compound	symmetry	system	functional	remark	mean atomic volume [Å³/atom]	experimental value
Sr₂CoMnO₅	#123	-	MACE-MPA-0 (machine-learned potential)	-	13.1	-
CrTeMo2O12	I4mm	-	DFT-PBE	-	15.0	-
Na₂MnCl₄	#55	+3% strain applied along the [001] axis	SevenNet-l3i5 (machine-learned potential)	-	23.4	unstrained Na2MnCl4 (Pbam): volume = 22.66 Å³/atom (diffraction)
zincblende indium monophosphide	#216	-0.75% strain applied along the [110] axis	PET-OMat-S (machine-learned potential)	-	26.4	unstrained InP (F-43m): volume = 25.41 Å³/atom (diffraction)
Ti₂W₃CN₄	#156	under biaxial strain of -0.5% in the (0001) plane	PET-MAD-S 1.6 (machine-learned potential)	-	10.0	-
ordered Ga₀.₇₅Al₀.₂₅P₀.₇₅As₀.₂₅	#8	under biaxial strain of -1.5% in the (001) plane	PET-OMat-S (machine-learned potential)	-	21.1	-
Hf2S3Se	P3m1	-	PBE+D3(BJ)	doubtful	22.6	-
Mo	Im-3m	at 20 GPa	spline MEAM (force field)	-	14.9	Mo (Im-3m) at ambient pressure: volume = 15.58 Å³/atom (diffraction)
Sr₂RuTaO₆	#123	-	DFT-PBEsol	-	12.5	-
AlIn2GaO6	R3	-4.5% biaxial strain in the (0001) plane	DFT-PBEsol	-	10.5	-
Na₄SiCO₆	#5	-	DFT-PBE	-	13.2	-
tetragonal zirconium oxide	-	+1% strain applied along the [100] axis	DFT-PBEsol	-	11.1	unstrained ZrO2 (P42/nmc): volume = 11.16 Å³/atom (diffraction)
CaCuSe2	P4/mmm	-	DFT-PBEsol	-	22.3	-
Hf₂NbO₆	#164	-	DFT-PBEsol	-	10.4	-
iron platinum	#221	-	DFT-PBE	not the ground state	14.3	FePt (P4/mmm): volume = 13.80 Å³/atom (diffraction)
rocksalt titanium(III) nitride	-	-	r2SCAN+rVV10	-	9.5	volume = 9.51 Å³/atom (diffraction)